We ran DFT (r2SCAN) on BeLi<sub>2</sub>P<sub>2</sub>Zn (space group No. 129) and found that its formation energy is -0.59 eV per atom.

When ordered Sr<sub>0.5</sub>Ca<sub>0.5</sub>SeS (space group No. 22) is calculated with HSE06+D3, the formation energy is -1.58 eV per atom.

We ran DFT (r2SCAN) on Al<sub>2</sub>Ge<sub>2</sub>Mg (space group No. 164) and found that its formation energy is -0.13 eV per atom.

When BaHfO<sub>8</sub>V<sub>2</sub> (space group No. 12) is calculated with DFT (r2SCAN), the formation energy is -3.10 eV per atom.

When MgPd<sub>2</sub>Pr (space group No. 225) is calculated with DFT (r2SCAN), the formation energy is -0.66 eV per atom.

We ran DFT (r2SCAN) on CdNa<sub>6</sub>O<sub>4</sub> (space group No. 137) and found that its formation energy is -1.37 eV per atom.

We ran DFT (r2SCAN) on GeHRhTh (space group No. 187) and found that its formation energy is -0.85 eV per atom.

We ran DFT (r2SCAN) on As<sub>3</sub>BaHg<sub>3</sub>Na<sub>2</sub> (space group No. 189) and found that its formation energy is -0.44 eV per atom.

In experiments on BaC2MgO6 (R-3c), the formation enthalpy is -2351 kJ/mol (298.15 K, temperature dependence of the solubility product). When BaC<sub>2</sub>MgO<sub>6</sub> (space group No. 148) is calculated with DFT (r2SCAN), the formation energy is -2.33 eV per atom.

When CoLa<sub>2</sub>N<sub>3</sub> (space group No. 71) is calculated with r2SCAN+rVV10, the formation energy is -1.13 eV per atom.

When F<sub>8</sub>InNa<sub>2</sub>Rh (space group No. 2) is calculated with r2SCAN+rVV10, the formation energy is -2.58 eV per atom.

When Cu<sub>3</sub>LiS<sub>8</sub> (space group No. 148) is calculated with DFT-PBEsol, the formation energy is -0.29 eV per atom.

When AsMgTl (space group No. 166) is calculated with r2SCAN+rVV10, the formation energy is -0.43 eV per atom.

We ran DFT (r2SCAN) on BeS<sub>4</sub>Sc<sub>2</sub> (space group No. 227) and found that its formation energy is -1.84 eV per atom.

We ran r2SCAN+rVV10 on AgCs<sub>2</sub>PSe<sub>4</sub> (space group No. 5) and found that its formation energy is -0.77 eV per atom.

We ran DFT (r2SCAN) on AlF<sub>6</sub>KTl<sub>2</sub> (space group No. 225) and found that its formation energy is -2.98 eV per atom.

We ran DFT (r2SCAN) on CdF<sub>3</sub>Rb (space group No. 65) and found that its formation energy is -2.68 eV per atom.

We ran hybrid DFT (HSE06) on ZnAsP (space group P21) and found that its formation energy is -0.22 eV per atom.

When Mg<sub>2</sub>PtSr (space group No. 63) is calculated with DFT (r2SCAN), the formation energy is -0.64 eV per atom.

We ran r2SCAN+rVV10 on AsK<sub>3</sub>Pd (space group No. 63) and found that its formation energy is -0.32 eV per atom.

When AsLiSr (space group No. 62) is calculated with r2SCAN+rVV10, the formation energy is -1.22 eV per atom.

When K<sub>2</sub>NiP<sub>2</sub> (space group No. 63) is calculated with DFT (r2SCAN), the formation energy is -0.35 eV per atom.

We ran DFT (r2SCAN) on BNZn<sub>8</sub> (space group No. 156) and found that its formation energy is -0.24 eV per atom.

When K<sub>2</sub>PdPt (space group No. 115) is calculated with optB86b-vdW, the formation energy is 0.12 eV per atom.